First-principles data

Compound; Symmetry; System; Method; Remark; Result; lab value
tetragonal Co5 Nb1 Ti4; #123; external pressure of 1.5 GPa; DFT (r2SCAN); -; "density of states within about 0.2 eV of the Fermi level 0.577 states/eV per atom; spin polarisation near the Fermi level 62.87 %; largest spin moment on one atom 1.550 μB"; -
NiCu3Ag2; P-3m1; +2% uniaxial strain along [0001], other dimensions held; optB88-vdW; -; "density of states within about 0.2 eV of the Fermi level 0.485 states/eV per atom; energy relative to the unstrained cell 3.408 meV/atom; uniaxial stress, positive in tension 3.568 GPa"; -
tetragonal B1 Sb1 Si2; #122; -; DFT (r2SCAN); -; density of states within about 0.2 eV of the Fermi level 0.043 states/eV per atom; -
Sc2RuMg2; I4/mmm; -; r2SCAN+SOC; -; density of states within about 0.2 eV of the Fermi level 0.436 states/eV per atom; -
rhombohedral Al1 As1 B1 Sb1; #160; -; r2SCAN+rVV10; doubtful: the cell's symmetry or starting geometry may have kept it from a lower structure; density of states within about 0.2 eV of the Fermi level 0.148 states/eV per atom; -
rhombohedral Au1 La2 Rh3; #166; -; hybrid DFT (HSE06); -; density of states within about 0.2 eV of the Fermi level 0.561 states/eV per atom; -
hexagonal As1 Au1 Ca1; #189; -; hybrid DFT (HSE06); -; density of states within about 0.2 eV of the Fermi level 0.025 states/eV per atom; -
tetragonal Ca1 Cu2 In1 S4; #121; -; HSEsol; -; density of states within about 0.2 eV of the Fermi level 0.211 states/eV per atom; -
InScCu2O2Te2; P4mm; -; LAK; -; density of states within about 0.2 eV of the Fermi level 0.234 states/eV per atom; -
tetragonal Si1 Ti3 Zn2; #123; -; PBEsol+SOC; -; density of states within about 0.2 eV of the Fermi level 0.929 states/eV per atom; -
tetragonal Ag1 Au1 Pd1 Y1; #119; -; r2SCAN+SOC; -; "density of states within about 0.2 eV of the Fermi level 0.472 states/eV per atom; mean Fermi velocity 4.912 10⁵ m/s"; -
rhombohedral Ba1 Ga1 Ni1 Zn1; #160; -; DFT (PBEsol); -; "density of states within about 0.2 eV of the Fermi level 0.652 states/eV per atom; mean Fermi velocity 4.176 10⁵ m/s; shear modulus (Hill average) 15.90 GPa; Young's modulus (Hill average) 43.52 GPa; elastic constant C11 117.4 GPa; elastic constant C12 49.77 GPa"; -
trigonal S1 Se1 Te2 Zr2; #156; +1.6% strain along the [112̄0] axis, no transverse cell relaxation; DFT (LDA); -; density of states within about 0.2 eV of the Fermi level 0.433 states/eV per atom; -
tetragonal Ag1 Cu1 Zr1; #129; -; DFT (LDA); -; density of states within about 0.2 eV of the Fermi level 0.488 states/eV per atom; -
cubic Ca1 Cu4 In1; #216; -; vdW-DF-C09; -; density of states within about 0.2 eV of the Fermi level 0.469 states/eV per atom; -
tetragonal Cu1 Ti1 Zr2; #123; biaxial ε∥ = +2%, (100) plane; DFT (r2SCAN); -; "density of states within about 0.2 eV of the Fermi level 0.760 states/eV per atom; mean Fermi velocity 2.843 10⁵ m/s; energy relative to the unstrained cell 9.045 meV/atom; mean in-plane stress, positive in tension 3.715 GPa"; -
orthorhombic C4 Hf3 Nb1; #47; -; HISS; -; density of states within about 0.2 eV of the Fermi level 0.155 states/eV per atom; -
tetragonal Ga1 Ru3 Ti2; #123; -; DFT (r2SCAN); doubtful; density of states within about 0.2 eV of the Fermi level 0.430 states/eV per atom; -
HfSn2; Cmcm; -; r2SCAN+rVV10; -; density of states within about 0.2 eV of the Fermi level 0.324 states/eV per atom; -
monoclinic Ba3 Ir1 O6; #12; -; optB86b-vdW; not the ground state; "density of states within about 0.2 eV of the Fermi level 0.324 states/eV per atom; spin polarisation near the Fermi level 74.80 %; largest spin moment on one atom 1.525 μB"; -
TaRuAgCu; Pmmm; -; DFT (r2SCAN); -; "density of states within about 0.2 eV of the Fermi level 0.712 states/eV per atom; mean Fermi velocity 3.414 10⁵ m/s; Drude plasma energy (mean over directions) 4.613 eV; resistivity times mean free path, ρλ (mean over directions) 10.50 10⁻¹⁶ Ω m²"; -
orthorhombic Ta1 Zr2; #65; in the unit cell of TaNb₂; BLYP; -; density of states within about 0.2 eV of the Fermi level 1.491 states/eV per atom; -
rock-salt TaC; Fm-3m; +1.6% biaxial strain in the (110) plane; N12; -; "density of states within about 0.2 eV of the Fermi level 0.312 states/eV per atom; mean Fermi velocity 9.448 10⁵ m/s; Drude plasma energy (mean over directions) 8.242 eV; resistivity times mean free path, ρλ (mean over directions) 7.003 10⁻¹⁶ Ω m²; mean in-plane stress, positive in tension 10.95 GPa"; unstrained TaC (Fm-3m): plasma energy 7.9 eV (fit to optical phase data)
orthorhombic Ag1 La2 Mg1; #38; -; DFT (r2SCAN); doubtful; density of states within about 0.2 eV of the Fermi level 0.870 states/eV per atom; -
tetragonal Al1 B1 Ta1 Ti2; #123; -; hybrid DFT (HSE06); -; "density of states within about 0.2 eV of the Fermi level 0.426 states/eV per atom; shear modulus (Hill average) 110.2 GPa; Young's modulus (Hill average) 270.0 GPa; elastic constant C11 351.2 GPa; elastic constant C12 49.98 GPa; elastic constant C13 67.66 GPa"; -
trigonal As1 B4 N2 P1; #156; external pressure of 12 GPa; DFT (r2SCAN); -; density of states within about 0.2 eV of the Fermi level 0.063 states/eV per atom; -
tetragonal Hg1 Se2 Sn1; #123; -; hybrid DFT (HSE06); -; "density of states within about 0.2 eV of the Fermi level 0.195 states/eV per atom; mean Fermi velocity 9.411 10⁵ m/s; shear modulus (Hill average) 23.72 GPa; Young's modulus (Hill average) 62.79 GPa; elastic constant C11 89.72 GPa; elastic constant C12 50.61 GPa"; -
monoclinic C3 V4; #12; -; DFT (PBEsol); -; "density of states within about 0.2 eV of the Fermi level 0.557 states/eV per atom; shear modulus (Hill average) 147.6 GPa; Young's modulus (Hill average) 370.4 GPa; Poisson's ratio (Hill average) 0.255; longitudinal speed of sound in a polycrystal 8.756 km/s; transverse speed of sound in a polycrystal 5.022 km/s"; -
tetragonal Ga3 Ir4 Zn1; #123; -; DFT (r2SCAN); -; density of states within about 0.2 eV of the Fermi level 0.169 states/eV per atom; -
Sn2PbSi; P-6m2; on the lattice of Sn2GeSi; DFT (r2SCAN); -; density of states within about 0.2 eV of the Fermi level 0.172 states/eV per atom; -
tetragonal Ge1 Lu1 S1; #129; -; rMS-RPBEl; -; density of states within about 0.2 eV of the Fermi level 0.283 states/eV per atom; -
hexagonal As1 Rh1 Ti1; #189; -; WC; -; density of states within about 0.2 eV of the Fermi level 0.629 states/eV per atom; -